Calculated properties

r2SCAN meta-GGA run on Ga5Co6Ge [No. 65] finished: elastic constant C11 = 315 GPa, elastic constant C12 = 106 GPa, elastic constant C13 = 146 GPa, elastic constant C22 = 312 GPa, elastic constant C23 = 147 GPa, elastic constant C33 = 255 GPa
r2SCAN meta-GGA run on Mo4Nb2Si5 [No. 72] finished: bare conduction-electron plasma energy Ep = 2.75 eV, lowest principal unscreened plasma frequency = 1.86 eV, lowest bulk plasmon energy = 21.42 eV, solar absorptance at zero transmittance = 43 %, visible light transmittance of a 10 nm film = 22 %, bandwidth of hyperbolic dispersion = 0.00 eV
HSE06 hybrid DFT run on LiAlSe2 (lithium aluminum selenide) [No. 33] finished: calculated bandgap energy = 4.17 eV [measured: band gap = 3.6 eV (powder, optical band gap)]
r2SCAN meta-GGA run on Al2Ga2MgCa [No. 164] finished: 400–700 nm absorption cross section per volume of a sphere in water in the small-particle limit = 11 μm²/μm³, 700–1350 nm absorption cross section per volume of a sphere in water in the small-particle limit = 4.6 μm²/μm³
r2SCAN meta-GGA run on IrGe2 [No. 12], 193Ir Mössbauer spectroscopy finished: iridium isomer shift referenced to metallic iridium = -0.20 mm/s
r2SCAN meta-GGA run on Zn4ScCa3 [No. 123] finished: NN Zn–Zn separation = 2.87 Å, first-neighbor distance r(Sc–Zn) = 2.89 Å, first-neighbor distance r(Ca–Zn) = 3.11 Å
HSE06 hybrid DFT run on VTaCu6Te8 [No. 115] finished: calculated bandgap energy = 1.39 eV
r2SCAN meta-GGA run on Ag7Cu2 [No. 12] finished: bare conduction-electron plasma energy Ep = 8.50 eV, lowest principal unscreened plasma frequency = 8.28 eV, −ε1/ε2 at 633 nm = 7.4, solar absorptance at zero transmittance = 12 %, visible light transmittance of a 10 nm film = 57 %, bandwidth of hyperbolic dispersion = 0.00 eV
r²SCAN+rVV10 run on Sn2Cs2O3 [No. 199] finished: energy above hull (E_hull) = 0.0 meV per atom, cohesive energy (E_coh) = 4.06 eV/atom, mass density = 5.18 g/cm^3, DFT+SOC formation energy = -1.621 eV/atom [measured: Sn2Cs2O3 (orthorhombic, Pnma): density = 4.84 g/cm³]
r²SCAN+U+rVV10 run on C6H20CoN2O12 [P-1] finished: hole effective mass mh* at 7° to the [1−1−1] axis = 15 m0
r2SCAN meta-GGA run on Al2AgY6 [No. 71] (remark: metallic, and in good metals electrons carry most of the heat) finished: Pugh's ratio B/G = 1.76, longitudinal wave velocity = 4.46 km s⁻¹, transverse sound velocity = 2.53 km s⁻¹, average speed of sound = 2.82 km s⁻¹, Debye temp. = 276 K, minimum phonon thermal conductivity = 0.58 W/m-K
r2SCAN meta-GGA run on Ga4MgYb [No. 187] finished: shear modulus = 39.8 GPa, Young's modulus E = 99.3 GPa, Poisson ratio = 0.25, mass density = 6.96 g/cm^3, bulk modulus B = 64.4 GPa, universal anisotropy index A^U = 0.39
r2SCAN meta-GGA run on Sn2PtSrGe [No. 107] finished: incompressibility = 75 GPa
r2SCAN meta-GGA run on Al2Au5Sr [No. 71] finished: Bader partial charge averaged over Sr sites = 1.48 e, Bader partial charge averaged over Au sites = -1.05 e, Bader partial charge averaged over Al sites = 1.88 e
r2SCAN meta-GGA run on In7Ni5Ca [No. 44] finished: n(Ni 3d) per atom summed over filled states = 8.9, Ni 3d-band center vs. EF (occupied states) = -1.62 eV, n(In 5s) per atom summed over filled states = 1.1, In 5s-band center vs. EF (occupied states) = -5.94 eV, n(In 5p) per atom summed over filled states = 2.3, In 5p-band center vs. EF (occupied states) = -3.55 eV
r2SCAN meta-GGA run on Y2PaMoO8 [Cmmm] finished: c-axis electron effective mass = 14 m0, me* along a = 16 m0, b-axis electron effective mass = 19 m0